DFT results

InGaAlAs3 [Imm2], -1.5% biaxial strain in the (100) plane; TPSS; calculated smallest direct gap: 0.479 eV
lanthanum iodide LaI3 [P63/m, no. 176]; r²SCAN; calculated smallest direct gap: 2.620 eV
copper indium aluminum oxide Cu2InAlO4 [P-3m1, no. 164]; HSE03; calculated smallest direct gap: 2.912 eV
ZnTe [P63mc]; LAK; calculated smallest direct gap: 2.184 eV [experiment: ZnTe (F-43m): band gap = 2.26 eV (298 K)]
WMoS2Te2 [P3m1, no. 156], biaxially strained by +1.5% in the (0001) plane; HSE06@PBE; calculated smallest direct gap: 1.790 eV
SiGe [P-6m2], -1% biaxial strain in the (10-10) plane; DFT-LDA; calculated smallest direct gap: 0.565 eV
Y2In3AlN6 [Cm], on the lattice of Y2Sc3AlN6; GGA-PBEsol; calculated smallest direct gap: 0.711 eV
Ta3SeI7 [P63mc, no. 186], at 8 gigapascals; rev-vdW-DF2; calculated smallest direct gap: 0.578 eV
NaScI4, sheet; GGA-PBEsol; calculated smallest direct gap: 1.522 eV
sodium aluminum phosphide Na3AlP2 [C2/c, no. 15], biaxially strained by -4.5% in the (001) plane; HSE06@PBE; calculated smallest direct gap: 2.711 eV
gallium aluminum arsenide GaAl5As6 [Pmm2, no. 25]; PBE0@PBE; calculated smallest direct gap: 2.700 eV
P2S3 [P21/c, no. 14]; PBE+D3(BJ); calculated smallest direct gap: 1.518 eV
GeAs2S2Te2 [Cm, no. 8]; r²SCAN; calculated smallest direct gap: 0.355 eV
MgAl4GeN6 [Cm, no. 8]; GGA-PBEsol; calculated smallest direct gap: 3.165 eV
thortveitite-type In2Ge2O7, under uniaxial strain of -1.6% in the [100] direction; rev-vdW-DF2; calculated smallest direct gap: 1.791 eV [experiment: unstrained In2Ge2O7 (C2/m): band gap = 4.43 eV]
In2AlSbAs2 [I-4m2, no. 119], biaxially strained by -1% in the (001) plane; PBE0; calculated smallest direct gap: 1.020 eV
MgH2 [Imma], started as Imma; GGA-PBEsol; calculated smallest direct gap: 2.952 eV
gamma-Si3N4 [Fd-3m], at 20 GPa; HSE; calculated smallest direct gap: 4.966 eV [experiment: Si3N4 (γ, spinel, Fd-3m) at ambient pressure: band gap = 5.05 eV (direct)]
SnGeSiO6 [P2, no. 3]; PBE0@PBE; calculated smallest direct gap: 5.321 eV
cadmium tin oxide CdSnO3 [R32, no. 155]; HSE06@PBE; calculated smallest direct gap: 2.137 eV [experiment: CdSnO3 (Pnma): optical gap = 3.0 eV (at an unstated temperature)]
cadmium scandium telluride CdSc4Te7 [P-3m1, no. 164]; rev-vdW-DF2; calculated smallest direct gap: 1.095 eV
Ca2ZrGeO6 [Amm2]; r²SCAN+rVV10; calculated smallest direct gap: 4.099 eV
Si-I; PBE0; calculated smallest direct gap: 3.947 eV [experiment: smallest direct gap = 3.4 eV (diamond, approximate)]
alpha-GeSe [Pnma], +1.5% uniaxial strain along [001]; HSE; calculated smallest direct gap: 1.438 eV [experiment: unstrained GeSe (Pnma): smallest direct gap = 1.15 eV (single crystal, room-temperature absorption)]
CuPt-ordered Ga2PAs [R3m]; LAK; calculated smallest direct gap: 1.590 eV [experiment: GaP0.5As0.5 (alloy, F-43m): smallest direct gap = 2.04 eV (polycrystal, 1e+17 carriers per cm³, 300 K, electroreflectance)]
InHF2 [P4/mmm, no. 123]; GW (G0W0@PBE); calculated smallest direct gap: 4.847 eV
calcium lead zirconium oxide CaPbZr2O6 [P4mm, no. 99]; HSE06@PBE; calculated smallest direct gap: 4.925 eV
double perovskite Ba2InTaO6; HSE06@PBE; calculated smallest direct gap: 6.167 eV
gallium indium nitride GaIn5N6 [P3m1, no. 156], under uniaxial strain of -1.2% in the [0001] direction; PBE+D3 (remark: doubtful: the gap is so narrow that the bands may be crossed or inverted); calculated smallest direct gap: 0.041 eV
Na2FBr [Pmmn, no. 59]; GGA-PBEsol; calculated smallest direct gap: 3.144 eV
InGaC3N6 [R3c, no. 161]; r²SCAN; calculated smallest direct gap: 2.509 eV
ordered MgS0.5Se0.5 [Cm, no. 8]; DFT-LDA; calculated smallest direct gap: 2.567 eV